a free-standing (101) film of 8 cation layers cut from polar orthorhombic (Pca21) HfO2, polar axis c, at +3% biaxial strain, bare / one-shot HSE06 on r2SCAN+rVV10 orbitals and geometries (remark: not checked against measurements; includes the effect of the field from its faces' net charge; it may have no barrier to the lower form; only metastable) / slab excess energy over the equally strained bulk, divided by the combined area of both faces: 1.712 J m-2 / E − E_bulk(monoclinic P21/c, unstrained): 649.4 meV per cation
Σ19 [1̄11] symmetric tilt grain boundary with (532) boundary planes in RuAl (CsCl structure) / DFT (PBEsol) (remark: not checked against measurements; may depend on the cell's size) / specific grain boundary energy: 1.447 J m-2
N on O's site in amorphous In-Ga-Zn oxide (In:Ga:Zn = 1:3:2), at an O site originally bonded to Ga at 1.85 Å, In at 2.09 Å, In at 2.09 Å / HSE06 hybrid DFT (remark: a learned potential made the glass; not checked against measurements, and a related check on crystals missed; one site in one model) / incorporation energy of ½N₂ into the O vacancy (initial charge 0, final charge -1, Fermi energy at the CBM, negative if exothermic): 0.51 eV / incorporation energy of ½N₂ into the O vacancy (initial charge +2, final charge -1, Fermi energy at the CBM, negative if exothermic): 0.30 eV
monoclinic P21/c ZrO₂ doped with 12.5% Ti on the cation sites, clamped to the polar phase's (001) plane at +2% biaxial strain, in its own lowest orientation, one quasi-random Zr28Ti4O64 cell / r2SCAN+rVV10 / density (ρ): 5.654 g cm⁻³ / effective phonon frequency of the polar modes: 336 cm⁻¹
amorphous Al₂O₃ with 7.2 OH per 100 Å² of surface, full inhibitor layer of methanethiol (bound by MeSH + OH* → CH3S* + H2O), 1.11 nm² cell, 4.5 molecules per nm² / r2SCAN+rVV10 (remark: one patch of a glass that a learned potential made; the full layer is unfavourable at 200 °C and 100 Pa; the slab has a lower form) / ⟨d(S–Al)⟩ for bonds to the surface: 2.33 Å / average total Bader charge of the largest chemisorbed fragment of a molecule: -0.78 e / shift in the slab cell's dipole moment on inhibitor coverage, relative to the uninhibited surface (positive end towards vacuum counted as positive): -0.19 e Å
rock salt Al0.67Sc0.33N with Mg on 8.33% of the cation sites and Ti on 8.33% of the cation sites, stress-free, one quasi-random Al24Sc16Ti4Mg4N48 cell / DFT (PBEsol) (remark: the same calculation in r2SCAN+rVV10 missed its lab check) / total energy relative to the wurtzite structure: -58.9 meV per formula unit
interstitial H in amorphous Ga-Zn oxide (Ga:Zn = 1:1) / HISS (remark: a learned potential made the glass; not checked against measurements) / σ_sites of the minimum single-hop proton hopping barrier to another O, q = +1: 0.32 eV
diamond cubic elemental silicon (Fd3̄m), aluminum–nickel complex (Al_Si–Niᵢ), charge 0, spin 1/2, about Cs symmetry, nucleus: Si with 1 Ni at 2.32 Å and 4 Si at 2.35 to 2.45 Å, 2.32 Å from the atom with the most spin / HSE06 hybrid DFT (remark: the isotropic part lacks core polarization) / eigenvalue of A(²⁹Si) closest to zero: -1.55 MHz / ²⁹Si A-tensor principal component of second-largest magnitude: -1.90 MHz / largest-magnitude principal value of the ²⁹Si hyperfine tensor: -31.7 MHz
interstitial Cl in amorphous InGaZnO4 of low density (4.75 g/cm³), at a site where it rests at charge -1 as a chloride ion, with Cl bonded to In at 2.60 Å, Ga at 2.67 Å, Fermi level at the conduction band minimum, against ½Cl2 / DD-PBE0 (remark: a learned potential made the glass; not checked against measurements; one site in one model; includes a lasting rearrangement of the glass) / formation energy at charge -1: -2.11 eV
reactant adduct in the vapor-phase ligand-exchange step Co(CH₂CHCH₂)(CO)₃ + Zn(C₂H₅)₂ → Co(C₂H₅)(CO)₃ + Zn(CH₂CHCH₂)(C₂H₅), singlet / ωB97X-D3(BJ) / interatomic distance R(Co-C) for the bond cleaved during the reaction: 2.05 Å / cobalt-carbon bond order from Mayer analysis for the bond that the reaction breaks: 0.88 / interatomic distance R(Zn-C) for the bond cleaved during the reaction: 2.29 Å / zinc-carbon bond order from Mayer analysis for the bond that the reaction breaks: 0.38 / Co–C distance (bond formed in the reaction): 2.11 Å / Co-C MBO (bond formed on reaction): 0.62
gaseous TiClBr3, name: tribromochlorotitanium / binary-encounter-Bethe (BEB) theory on Hartree-Fock orbitals with an ωB97M-V threshold (remark: not checked against measurements; Hartree-Fock's electronic state may differ from DFT's) / maximum total ionisation cross section by electron impact: 16.8 Å² / E(σ_max) for electron-impact ionization: 68 eV
amorphous WO₃, OH coverage 4.1 nm⁻² (native WOx model), reaction butanal → butanal* (bound by its C and its O), 1.46 nm² cell / r2SCAN+rVV10 (remark: this method missed its lab check on barriers; a higher saddle may lie on the way; an unconfirmed saddle; one patch of a glass that a learned potential made) / E_a from the adsorbed state: 0.95 eV / TS energy relative to separated reactants: -0.13 eV
amorphous Ga₂O₃ network, one He atom, at one cell's lowest site, centred 2.72 Å from the nearest atom of the undisturbed glass, closest contact He to O 2.76 Å, at rest / r2SCAN+rVV10 (remark: a learned potential made the glass) / guest harm. vib. freq. (highest, glass fixed): 210 cm⁻¹ / 2nd highest harmonic normal-mode frequency of the gas species with the glass network fixed: 170 cm⁻¹ / rigid-host harmonic frequency ω of guest mode 3 (in descending order of frequency): 110 cm⁻¹
gaseous SiH3CH / ωB97M-V//ωB97X-D3(BJ) (remark: not checked against measurements) / first adiabatic ionization energy (cation relaxes to a rearranged structure): 6.61 eV
cleavage of the CHBr–I bond in gas-phase CHBrI / PBE0-D3(BJ)//ωB97X-D3(BJ) (remark: not checked against measurements; a ground state's spin is unsure) / bond dissociation energy at 0 K: 2.69 eV
ligand redistribution TaBr₅(g) + AlCl₃(g) → TaBr₄Cl(g) + AlBrCl₂(g) / collision-limit rate theory on PW6B95-D3(BJ)//ωB97X-D3(BJ) (remark: not checked against measurements; no saddle was found, and the real rate may be far lower) / log10 of an upper bound on the high-pressure-limit rate coefficient in cm³ molecule⁻¹ s⁻¹ at 100 °C: -9.7 / log10 of an upper bound on the high-pressure-limit rate coefficient in cm³ molecule⁻¹ s⁻¹ at 200 °C: -9.7 / log10 of an upper bound on the high-pressure-limit rate coefficient in cm³ molecule⁻¹ s⁻¹ at 300 °C: -9.6 / log10 of an upper bound on the high-pressure-limit rate coefficient in cm³ molecule⁻¹ s⁻¹ at 400 °C: -9.6
silicon monovacancy on the mixed ruthenium–silicon termination of CsCl-type RuSi(211), ideal cut / RPBE (remark: the same calculation in r2SCAN missed its lab check on pure metals' adatoms; this ideal face wouldn't be stable in equilibrium) / E_m∥, migration barrier in the [011̄] direction: 1.17 eV / activation energy for diffusion along [011̄] (formation + migration), stoichiometric crystal at 300 °C: 2.95 eV / hopping barrier across [011̄]: 2.06 eV / diffusion activation energy Q = E_f + E_m across [011̄], stoichiometric crystal at 300 °C: 3.84 eV
O vacancy with added N near the amorphous Al₂O₃/amorphous InGa₃Zn₂O₈ interface, 1.2 Å into the amorphous Al2O3 from interface 1 / HSE06 hybrid DFT (remark: one site in one model; includes a wider rearrangement of the stack; not checked against measurements) / energy required to remove the N atom to a free neutral atom at fixed defect charge +1: 4.37 eV
tetragonal V₃B₂ (P4/mbm) / rev-vdW-DF2 / volume per atom: 9.8 A^3/atom [observed: volume 10.02 Å³/atom (diffraction)]
aqueous Si-Ge oxidation by CH3CO3H (SiGe cluster model: SiH₃-GeH₃), 3 further explicit waters, etchant at 1 mol/L, one-step oxidation / ωB97M-V/SMD//B3LYP-D4 (remark: this method missed its lab check; the change with temperature is unreliable; ωB97M-V's barriers for Ge and SiGe are far above those from measured etch rates) / ΔG‡(80 °C, largest rise from reactants or any earlier minimum): 124.2 kJ/mol / decadic logarithm of the Eyring–Polanyi rate per bond in s⁻¹ at 80 °C with etchant at 1 mol dm⁻³: -5.5
isolated system of one neutral manganese atom and one neutral barium atom, lowest electronic state found, relative to the separate atoms / scalar-relativistic Hartree-Fock (remark: not checked against measurements) / energy relative to the separated atoms at R = 0.3 Å: 8606.8 eV / energy relative to the separated atoms at R = 0.35 Å: 5820.1 eV / energy relative to the separated atoms at R = 0.4 Å: 4090.3 eV / energy relative to the separated atoms at R = 0.45 Å: 2926.9 eV / energy relative to the separated atoms at R = 0.5 Å: 2092.8 eV / energy relative to the separated atoms at R = 0.6 Å: 1132.2 eV
an extra Au atom in amorphous Ta50Si20N30, relaxed from the largest voids, mean over sites / RPBE on r2SCAN geometries (remark: the same calculation in r2SCAN missed its lab check; a learned potential made the glass; the glass settled further at some sites; other atoms move most in some hops; single hops understate the barrier to diffusion) / smallest single-jump activation barrier: 1.78 eV / solution energy at the saddle point of the lowest-barrier hop, relative to bulk Au: 2.41 eV
cubic NiAl (nickel monoaluminide) (Pm3̄m), freestanding 0.74-nm-thick (111)-oriented thin film, 9 atomic layers, both faces Al-terminated, with 7.1 H atoms/nm² adsorbed in an ordered layer on the top face / r2SCAN meta-GGA (remark: not checked against measurements) / adsorption energy per H atom relative to ½ H₂ (negative = bound, no ZPE): -0.41 eV
tetragonal CuAl₂ (copper dialuminide) (I4/mcm), neutral aluminum-site vacancy (VAl), rich limits set by the pure elements or spontaneous vacancies, ignoring other compounds / RPBE on r2SCAN geometries (remark: not checked against measurements) / defect formation energy (Cu-rich): 1.07 eV / defect formation energy (Al-rich): 1.30 eV